DFT results

* 4Hb-TaS2 (space group P63/mmc), +3% uniaxial strain along [1-100]: LDA mean atomic volume 18.1 Å3/atom [experimental value: unstrained TaS2 (Fmm2): volume = 35.06 Å³/atom (diffraction)]
* C$_{10}$H$_{7}$P$_{3}$ (space group P$\bar{1}$, no. 2): HSE06+D3 mean atomic volume 13.0 Å3/atom